L12-ordered Fe3Pt(111), 6.4 Å film
functional: PBEsol
work function: 5.02 eV

WC-type TaN(11-20), 8.8 Å film
functional: PBEsol
work function: 4.51 eV
expt.: TaN (phase not stated): work function = 4.3 eV (film, approximate, gate metal)

LiAl3(100) in I4/mmm, 10.1 Å film
functional: PW91
work function: 4.06 eV

Co2FeSi(110) in Fm-3m, 7.9 Å film
functional: PBE
work function: 4.82 eV

ε-Cu3Sn in Pmmn, (100) surface, 6.4 Å film
functional: PBEsol
work function: 4.70 eV

face-centered cubic Au(311), 12.5 Å film
functional: PBEsol
work function: 5.14 eV
expt.: Au (fcc, Fm-3m): work function = 5.22 eV (293 K, photoelectric)

fluorite-type PtSn2 in Fm-3m, (111) surface, 3.8 Å film
functional: PBEsol
work function: 4.17 eV

PtNiSi2(110) in P4mm, 9.2 Å film
functional: PBEsol
work function: 4.91 eV

FeNiB2(100) in Pmn2_1, 7.7 Å film
functional: PBE
remark: doubtful
work function: 5.20 eV

C40 VSi2 in P6422, (0001) surface, 6.4 Å film
functional: LDA
remark: doubtful
work function: 4.40 eV
expt.: VSi2 (P6222): work function = 3.2 eV (298 K)

ordered Ta0.5Nb0.5, film, in (010) orientation,, about 14 Å thick ({110} on the underlying cubic axes), with Ti for the outermost Nb
functional: PBEsol
work function: 4.60 eV

WAlN2(11-20) in P3m1, 7.4 Å film
functional: PBE
work function: 3.48 eV

InPb(11-20) in R-3m, 10.5 Å film
functional: PBE
work function: 3.80 eV

RbMnTe2(100) in I-4m2, 4.3 Å film
functional: AM05
work function: 4.22 eV

WAsBr, Te substituting for As in a sheet, under +2% of biaxial strain in its plane, 1 in 12
functional: LDA
remark: doubtful
work function: 5.24 eV

CuSe in Pmmn, 2D form, 3 layers
functional: PBE+D3
work function: 4.90 eV

ordered NbAs0.5P0.5(010) in Imm2, 15.3 Å film
functional: r2SCAN
work function: 4.61 eV

LiNiOS(11-20) in R3m, 4.6 Å film
functional: PBEsol
work function: 4.81 eV

1T-NbSe2 in P-3m1, 2D form, 1 layer
functional: LDA
work function: 5.03 eV
expt.: NbSe2 (P63/mmc): work function = 5.9 eV

Ru2Al3 in I4/mmm, (001) surface, 7.1 Å film
functional: LDA
remark: doubtful: the k-mesh, or the interpolation on it, may be too coarse
work function: 3.54 eV

HgAg3(111) in Pm-3m, 9.4 Å film
functional: LDA
work function: 4.98 eV

ordered YCI0.5Br0.5, 2D form
functional: PBE
remark: doubtful
work function: 4.57 eV

RhCo(10-10) in P6_3/mmc, 4.5 Å film
functional: PBEsol
work function: 5.06 eV

W4GaS8(001) in F-43m, 4.9 Å film
functional: PBE
work function: 4.38 eV